formula	symmetry	system	functional	result	measured
Pt₃ZrSe₈	C2/m, No. 12	uniaxially strained by +3% along [001], zero transverse strain	PBE+D3(BJ)	electronic density of states near the Fermi level (within about 0.4 eV) 0.256 states/eV per atom; strain energy Es 6.937 meV atom⁻¹; σ (uniaxial, tension positive) 3.405 GPa	-
TiAgAl2	Fm-3m	-	EAM (force field)	mean atomic volume 18.1 Å3/atom	-
BiRbTe₂	P6₃/mmc, No. 194	-	PET-OMat-S (machine-learned potential)	heat of formation -0.61 eV atom⁻¹	-
NiPt₂Co	P3m1, No. 156	biaxially strained by +1.5% in the (0001) plane	PBEsol	strain along the (0001) plane normal -1.330 %	-
SnGeSe₂	R3̄m, No. 166	uniaxial strain ε = +0.75% along [11̄00]	PBEsol	calculated electronic band gap 0.00 eV	-
Al₈Cu₃Pt	C2, No. 5	-	optB88-vdW	calculated electronic band gap 0.00 eV	-
zinc silicon nitride	R3m, No. 160	biaxially strained by +2.4% in the (0001) plane	PBEsol	calculated Eg (direct) 0.460 eV	-
lutetium tantalate	Immm, No. 71	-	PBEsol	mean atomic volume 12.8 Å3/atom	LuTaO4 (P2/c): volume 11.92 Å³/atom (diffraction)